Calculated properties

[AM05] rock-salt ZrN in Fm-3m: atomic volume = 11.8 Å3/atom [experimental value: volume 11.99 Å³/atom (diffraction)]
[MACE-MPA-0 (machine-learned potential)] TaVCN in Pmm2, -1.5% uniaxial strain along [100]: atomic volume = 10.1 Å3/atom
[DFT (PBEsol)] hexagonal Be1 N2 Re1 in P63/mmc: atomic volume = 8.2 Å3/atom
[DFT (PBE)] orthorhombic C1 N1 Nb1 W1 in Pmma, ε_biax = -3% in the (001) plane: atomic volume = 10.1 Å3/atom
[DFT (PBEsol)] orthorhombic Cu1 Pd3 in Cmmm, ε_biax = +0.8% in the (001) plane: atomic volume = 14.0 Å3/atom
[DFT-LDA] CdSn3S2Se2 in R-3m, +1% biaxial strain in the (0001) plane: atomic volume = 23.4 Å3/atom
[MACE-MPA-0 (machine-learned potential)] hexagonal C2 N2 Nb3 Ti1 in P-6m2: atomic volume = 10.8 Å3/atom
[PET-OMat-S (machine-learned potential)] orthorhombic Pt1 Ru3 in Pmm2, uniaxially strained by -0.8% along [010]: atomic volume = 14.2 Å3/atom
[DFT (PBE)] orthorhombic Cd1 O6 Zn5 in Pmm2, ε_biax = +2.4% in the (001) plane: atomic volume = 13.2 Å3/atom
[DFT (r2SCAN)] tetragonal Ge1 Sn1 in I-4m2, ε_biax = +1% in the (110) plane: atomic volume = 23.3 Å3/atom
[PET-MAD-S 1.6 (machine-learned potential)] PX-phase lead titanate: atomic volume = 14.7 Å3/atom [experimental value: volume 14.65 Å³/atom (293 K, diffraction)]
[PET-OMat-S (machine-learned potential)] CrMnO4 in Cmmm, at 15 GPa: atomic volume = 9.2 Å3/atom [experimental value: CrMnO4 (Cmcm) at ambient pressure: volume 12.84 Å³/atom (298 K, diffraction)]
[PET-OMat-S+D3(BJ) (machine-learned potential)] Janus SnSSe, P3m1 ordering, 50% unlike pairs: atomic volume = 24.2 Å3/atom
[DFT (PBE)] filled skutterudite LaFe4Sb12: atomic volume = 22.9 Å3/atom
[PET-OMat-S (machine-learned potential)] monoclinic Mo5 N8 W3 in Cm, uniaxially strained by +1.5% along [001]: atomic volume = 10.2 Å3/atom
[PET-OMat-S (machine-learned potential)] tetragonal Ag6 In1 Si1 in P4/mmm, ε_biax = +1.5% in the (001) plane: atomic volume = 18.1 Å3/atom
[CHGNet 0.3.0 (machine-learned potential)] monoclinic O6 Si2 Sn1 Zn1 in C2/c, ε_biax = +2.25% in the (100) plane: atomic volume = 14.5 Å3/atom
[DFT (PBEsol)] tetragonal Cd2 O4 V1 in I4/mmm (remark: doubtful): atomic volume = 11.7 Å3/atom
[DFT (PBEsol)] tetragonal Hf1 O6 Sn1 Sr2 in P4/mbm: atomic volume = 13.4 Å3/atom
[GFN1-xTB (tight binding)] cubic Pd (palladium) in Fm-3m: atomic volume = 15.8 Å3/atom [experimental value: volume 14.71 Å³/atom (diffraction)]
[DFT-LDA] orthorhombic Fe1 Ge1 Sn1 in Ima2, AFM stacking of FM (001) layers: atomic volume = 15.6 Å3/atom
[DFT (r2SCAN)] ThCr2Si2-type BaCu2S2: atomic volume = 19.1 Å3/atom [experimental value: BaCu2S2 (Pnma): volume 19.67 Å³/atom (diffraction)]
[rigid-ion Morse (force field)] monoclinic MgSiO3 (magnesium metasilicate) in Cm, at 10 GPa: atomic volume = 9.5 Å3/atom [experimental value: MgSiO3 (Pbca) at ambient pressure: volume 10.39 Å³/atom (diffraction)]
[PBE+D3(BJ)] trigonal Pt3 Se10 Ti2 in P-3m1, ε_biax = -1% in the (11-20) plane: atomic volume = 20.3 Å3/atom
[PET-MAD-S 1.6 (machine-learned potential)] tetragonal Ba1 Ca1 Nb2 O6 in P4/mmm: atomic volume = 13.3 Å3/atom
[DFT (PBEsol)] orthorhombic Al2 In2 N3 P1 in Pmm2, ε_biax = +1.5% in the (001) plane: atomic volume = 15.0 Å3/atom
[PET-OMAD-S (machine-learned potential)] hexagonal Mo1 O6 Te1 in P6/mmm: atomic volume = 15.2 Å3/atom
[DFT (r2SCAN)] monoclinic Al1 As4 Ga1 In2 in Cm: atomic volume = 25.5 Å3/atom
[DFT (PBE)] cubic spinel cadmium indate: atomic volume = 14.5 Å3/atom [experimental value: volume 13.75 Å³/atom (diffraction)]
[DFT (PBEsol)] rhombohedral Ni4 P3 S5 in R3: atomic volume = 13.7 Å3/atom
[PET-OMAD-S (machine-learned potential)] trigonal Ge1 O8 Si2 Ti1 in P3m1, at 20 GPa: atomic volume = 17.2 Å3/atom
[rigid-ion Morse (force field)] monoclinic Ge1 O6 Si2 in C2, uniaxially strained by +0.8% along [001]: atomic volume = 13.8 Å3/atom